DFT results

| compound | symmetry | case | theory | remark | volume per atom [Å3/atom] | observed |
|---|---|---|---|---|---|---|
| In2GaPAs2 | P3m1 | +2% uniaxial strain along [0001] | SevenNet-l3i5 (machine-learned potential) | - | 26.9 | - |
| Zr2Nb3N5 | R-3m | at 20 GPa | GGA-PBE | - | 10.6 | - |
| Sn4AsF4Cl | Cm | +2% biaxial strain in the (010) plane | rev-vdW-DF2 | - | 21.8 | - |
| ordered In0.25Ga0.75N | P-4m2 | +1.2% biaxial strain in the (001) plane | GGA-PBEsol | - | 12.4 | - |
| In2GaYN4 | Pm | - | r²SCAN | - | 15.0 | - |
| β-NiZn | Pm-3m | - | GGA-PBE | - | 12.1 | volume = 12.30 Å³/atom (diffraction) |
| CuPt-ordered InAlP2 | R3m | -1.2% biaxial strain in the (0001) plane | GGA-PBEsol | - | 22.4 | - |
| La2LuAlO6 | C2/m | +0.8% uniaxial strain along [001] | MACE-MPA-0+D3(BJ) (machine-learned potential) | - | 12.6 | - |
| Ti2Ag | I4/mmm | - | r²SCAN | - | 17.1 | - |
| HfZr2CN2 | Imm2 | - | GGA-PBEsol | - | 12.0 | - |
| CdHgTe2 | P-4m2 | - | PBE+D3(BJ) | - | 35.1 | - |
| ordered Sc0.25Ga0.75N | P-6m2 | - | GFN1-xTB (tight binding) | doubtful: it relaxed to a cell whose proportions differ from the given one's by over 8% | 11.7 | - |
| Ta2WMo2 | C2/m | +1.5% biaxial strain in the (001) plane | PET-MAD-S 1.6 (machine-learned potential) | - | 16.9 | - |
| KNaVF6 | F-43m | -2% biaxial strain in the (001) plane | GGA-PBEsol | - | 15.0 | - |
| Bi2CoAlO6 | Pmm2 | -1.6% biaxial strain in the (001) plane | rev-vdW-DF2 | not the ground state | 12.5 | - |
| MgCoO2 | P3m1 | - | GGA-PBEsol | not the ground state | 11.5 | - |